Task: estimate the AM05 result for Nb2C (P-3m1, #164).
Answer: density of states N(E) averaged over approximately EF ± 0.2 eV 0.481 states/eV per atom and average band velocity magnitude at EF 3.012 10⁵ m/s

Task: estimate the MACE-MPA-0 (machine-learned potential) result for NaCl-type GaN.
Answer: mean atomic volume 9.7 Å³ per atom
As measured, GaN (P63mc) has a volume of 11.52 Å³/atom (diffraction).

Task: estimate the PBE result for LiCuHf4S8 (F-43m, #216).
Answer: ΔHf -1.44 eV atom⁻¹

Task: estimate the PET-MAD-S 1.6 (machine-learned potential) result for SrSnN2 (P4/nmm).
Answer: mean atomic volume 16.6 Å³ per atom